DFT results

hexagonal GaN (gallium(III) nitride) (P6_3/mmc, #194) | DFT-LDA | volume: 15 Å³/atom [experimental value: GaN (P63mc): volume 11.52 Å³/atom (diffraction)]
orthorhombic FeOF (iron oxyfluoride) (Pmn2_1, #31), -1.2% biaxial strain in the (001) plane | DFT-LDA | magnetic moment: 0.0 μB/atom
cubic Co3Fe (Pm-3m, #221) | DFT (PBE) | volume: 11 Å³/atom
trigonal BaHfS3 (barium hafnium sulfide) (P3m1, #156) | DFT-LDA | formation energy: -1.7 eV/atom
cubic InAuPdBi (F-43m, #216) | DFT (PBE) | density of states within about 0.2 eV of the Fermi level: 0.848 states/eV per atom | mean Fermi velocity: 5.093 10⁵ m/s
2H-WSe2 (P63/mmc), +1% biaxial strain in the (0001) plane | GLLB-SC | calculated smallest direct gap: 1.780 eV [experimental value: unstrained WSe2 (P63/mmc): smallest direct gap 1.69 eV (0 K, reflectance of the A exciton)]
alpha-calcium fluoride | DFT (PBE) | volume: 14 Å³/atom [experimental value: volume 13.59 Å³/atom (298 K, diffraction)]
rhombohedral AlSn (R-3m, #166) | DFT (PBE) | density of states within about 0.2 eV of the Fermi level: 0.489 states/eV per atom | mean Fermi velocity: 13.67 10⁵ m/s | energy relative to the C2/m structure: 51.67 meV/atom
orthorhombic MnCoPtNi (Imma, #74), -2% biaxial strain in the (001) plane | DFT (PBEsol) | magnetic moment: 1.3 μB/atom
hexagonal In2GaAlS6 (P-6m2, #187), at 0.5 GPa | GLLB-SC | hole mass (harmonic mean over directions): 1.161 m_e
In3GaN3As (P3m1), +2% biaxial strain in the (11-20) plane, other dimensions held | DFT (PBE) | energy relative to the unstrained cell: 8.209 meV/atom | mean in-plane stress, positive in tension: 3.793 GPa
cubic NaBiSe2 (Fd-3m, #227) | rev-vdW-DF2 (remark: doubtful) | hole mass (harmonic mean over directions): 1.091 m_e
tetragonal HfO2 (hafnia) (P4_2/nmc, #137), +1.5% biaxial strain in the (001) plane | PET-OMAD-S (machine-learned potential) (remark: without LO-TO splitting) | highest zone-center phonon: 634 cm-1 [experimental value: unstrained HfO2 (monoclinic, P21/c): highest zone-centre phonon 774 cm⁻¹ (highest Raman-active mode, Raman spectroscopy)]
rhombohedral YLuO3 (R32, #155), +2% biaxial strain in the (11-20) plane, other dimensions held | DFT (PBE) | mean distance to the nearest neighbour: 2.247 Å | shortest distance from O to its first shell of neighbours: 2.234 Å | longest distance from O to its first shell of neighbours: 2.408 Å
tetragonal Ga2PSb (P-4m2, #115) | PET-MAD-S 1.6 (machine-learned potential) | energy relative to the R3m order: -9.669 meV/atom
monoclinic RuRhCo2 (P2/m, #10) | DFT (PBEsol) | calculated band gap: 0.0 eV
tetragonal BaSrHf2O6 (P4/mmm, #123) | DFT (PBE) | volume: 14 Å³/atom
rhombohedral Zn2InAl3O8 (R-3m, #166) | DFT (PBE) | hole mass (harmonic mean over directions): 1.786 m_e
tetragonal Ba3ZrTi2O9 (P4/mmm, #123) | WC (remark: doubtful: it includes the strain energy of another functional's geometry) | formation energy: -3.4 eV/atom
hexagonal ZrMoSe4 (P-6m2, #187) | rev-vdW-DF2 | density: 6.118 g/cm³ | mean distance to the nearest neighbour: 2.623 Å | lattice constant a: 3.489 Å | lattice constant c: 12.95 Å | mean distance from the Se site to its 3 nearest neighbours: 2.623 Å
hexagonal Sb2AlP3 (P-6m2, #187) | MACE-MPA-0 (machine-learned potential) (remark: without LO-TO splitting) | highest zone-center phonon: 303 cm-1
trigonal Sn3N4 (tin(IV) nitride) (P31c, #159) | PET-OMat-S (machine-learned potential) | volume: 17 Å³/atom
HfZrN (Pm) | DFT (PBEsol) | density of states within about 0.4 eV of the Fermi level: 0.470 states/eV per atom
ThCr2Si2-type LaCo2P2 | PET-OMat-S (machine-learned potential) | volume: 16 Å³/atom
cubic Ba3GeTe4 (Pm-3m, #221) | MACE-MPA-0 (machine-learned potential) (remark: without LO-TO splitting) | highest zone-center phonon: 108 cm-1
orthorhombic PVO4 (Cmmm, #65), -1.2% biaxial strain in the (001) plane | r2SCAN meta-GGA | magnetic moment: 0.0 μB/atom
trigonal GaAl2N3 (P-3m1, #164), +1.2% biaxial strain in the (10-10) plane | DFT (PBEsol) (remark: without LO-TO splitting) | highest zone-center phonon: 745 cm-1
NaLaRu2O6 (P4/mmm) | SevenNet-l3i5 (machine-learned potential) | elastic constant C44: 30.68 GPa | Poisson's ratio (Hill average): 0.377 | longitudinal speed of sound in a polycrystal: 6.106 km/s | transverse speed of sound in a polycrystal: 2.717 km/s | elastic Debye temperature: 394.0 K
hexagonal LaHf3Bi5 (P-62m, #189), at 4.5 GPa | RPBE | density of states within about 0.2 eV of the Fermi level: 0.465 states/eV per atom
orthorhombic TaNb3As2P2 (Pmm2, #25), -2.4% biaxial strain in the (001) plane | r2SCAN meta-GGA | energy relative to the unstrained cell: 22.73 meV/atom | mean in-plane stress, positive in tension: -9.077 GPa
Pt3SSe3Te2 (P3m1), +1.5% biaxial strain in the (0001) plane | PBE+D3(BJ) | strain normal to the (0001) plane: -2.025 %
monoclinic Ga4ScAlN6 (Cm, #8) | r2SCAN meta-GGA | lattice constant a: 11.78 Å | lattice constant b: 3.221 Å | lattice constant c: 7.632 Å | density: 5.148 g/cm³ | mean distance to the nearest neighbour: 1.937 Å | β of the conventional cell: 104.4 °